Crystal  Symmetry  Case  Functional  Remark  Volume [Å^3/atom]  experimental value
trigonal LaAl2Zn2  P-3m1, trigonal  -  PBE+D3(BJ)  -  22.1  LaAl2Zn2 (I4/mmm): volume 20.29 Å³/atom (diffraction)
hexagonal Ag2GaBSi2  P-6m2, hexagonal  -  PET-OMAD-S (machine-learned potential)  -  16.1  -
tetragonal Si2CGe  I-42d, tetragonal  -0.75% isotropic strain within the (100) plane  GGA-PBEsol  -  14.8  -
rhombohedral Ti3Hf2C2N3  R3m, rhombohedral  -2.4% isotropic strain within the (0001) plane  r²SCAN  -  10.3  -
orthorhombic Sr2ZrPbO6  Pmm2, orthorhombic  -  SevenNet-l3i5 (machine-learned potential)  -  15.4  -
trigonal TaHf5CN5  P3m1, trigonal  -  GGA-PBEsol  -  11.4  -
cubic Sr2Si  Fm-3m, cubic  -  r²SCAN  -  37.1  Sr2Si (Pnma): volume 33.35 Å³/atom (diffraction)
orthorhombic Ca2SrTi3O9  Amm2, orthorhombic  -3% [100] uniaxial strain  rigid-ion Morse (force field)  doubtful  11.5  -
Ta6Co6Ni  R-3m  -  GGA-PBE  -  13.7  -
trigonal Ag3HBr2  P-3m1, trigonal  -  GGA-PBE  -  19.7  -
tetragonal ordered SnZr0.5Ti0.5O3  P4mm, tetragonal  -  r²SCAN  -  13.7  -
orthorhombic ordered Si0.5Ge0.5  Imm2, orthorhombic  -  GFN1-xTB (tight binding)  -  23.1  -
tetragonal ordered In0.5Al0.5Bi  P-4m2, tetragonal  +2.4% isotropic strain within the (001) plane  rSCAN  -  36.3  -
cubic NiGe  Pm-3m, cubic  -  GGA-PBE  -  13.2  NiGe (Pnma): volume 13.40 Å³/atom (diffraction)
half-Heusler LiZnP  -  +1% isotropic strain within the (001) plane  GGA-PBEsol  -  15.5  unstrained LiZnP (F-43m): volume 16.08 Å³/atom (diffraction)
InGa3Te4  P3m1  +1% uniaxial strain along [1-100]  MACE-MPA-0+D3(BJ) (machine-learned potential)  -  30.5  -
CdZnGa4O8  F-43m  -1.2% biaxial strain in the (110) plane  GGA-PBEsol  -  10.8  -
cubic Co  Fm-3m, cubic  -  DFT-LDA  -  10.1  volume 11.13 Å³/atom (291 K, diffraction)
orthorhombic Al2GaP2As  Imm2, orthorhombic  -  GGA-PBE  -  21.7  -
orthorhombic SrTa4V2O16  Amm2, orthorhombic  -  PBE+U  -  12.6  -
HfSiO4  P-4m2  at 5 GPa  GGA-PBE  -  10.0  HfSiO4 (I41/amd) at ambient pressure: volume 10.73 Å³/atom (diffraction)
rhombohedral AgLaNCl  R3m, rhombohedral  -  WC  -  19.8  -
monoclinic La2YLuO6  Pm, monoclinic  -  GGA-PBEsol  -  14.5  -
ε-InSe  P-6m2  -  CHGNet 0.3.0+D3(BJ) (machine-learned potential)  -  29.1  -
rhombohedral Li2TaSbO6  R3, rhombohedral  -0.5% isotropic strain within the (0001) plane  PET-OMAD-S (machine-learned potential)  -  10.4  -
rhombohedral ordered CuTa0.5Nb0.5O3  R3, rhombohedral  -  GGA-PBE  -  11.3  -
orthorhombic FeSbO4  Cmmm, orthorhombic  +1.2% [010] uniaxial strain  GGA-PBEsol  -  11.2  -
tetragonal Ag6InSn  P4/mmm, tetragonal  -1% isotropic strain within the (100) plane  GGA-PBE  -  19.1  -
orthorhombic K2CoGaF7  Imma, orthorhombic  -  PBE+U  -  14.9  -
monoclinic Mg5Zn2O7  C2/m, monoclinic  +1.5% isotropic strain within the (100) plane  MACE-MPA-0+D3(BJ) (machine-learned potential)  -  9.7  -
rhombohedral CaMgPCl  R3m, rhombohedral  -  PBE+D3(BJ)  -  22.5  -
monoclinic ordered Zn0.5Cd0.5SnO3  Cm, monoclinic  -  GGA-PBE  -  14.2  -